formula; space group; method; E_f [eV atom⁻¹]; expt.
Ta3N5; Cmcm; DFT (PBE); -1.04; formation enthalpy = -849.8 kJ/mol (powder, high-temperature oxide melt drop solution calorimetry)
BiPS4; Ibca; HSE06, corrected for spin-orbit coupling; -0.28; -
FeSi-type OsSi; P2_13; r2SCAN+rVV10; -0.37; formation enthalpy = -65.2 kJ/mol, or -0.338 eV/atom (298 K)
rhombohedral BiFeO3; R3c; BEEF-vdW; -1.26; -